Compound  Symmetry  System  lab value  Functional  Calculated bandgap [eV]
Al2Ga2InP3Sb2  C2  -  -  r²SCAN  0.83
BaZnTiSe4  P4/nbm  (100) surface, 4.1 Å film  -  HSE06  2.91
CaSbO4  P-1  (100) surface, 15.4 Å film  -  LDA  2.07
AgCd2GaSe4  Cm  (010) surface, 6.3 Å film  bulk AgCd2GaSe4 (Pmn21): band gap = 1.7 eV (293 K, optical absorption edge)  HSE06  2.19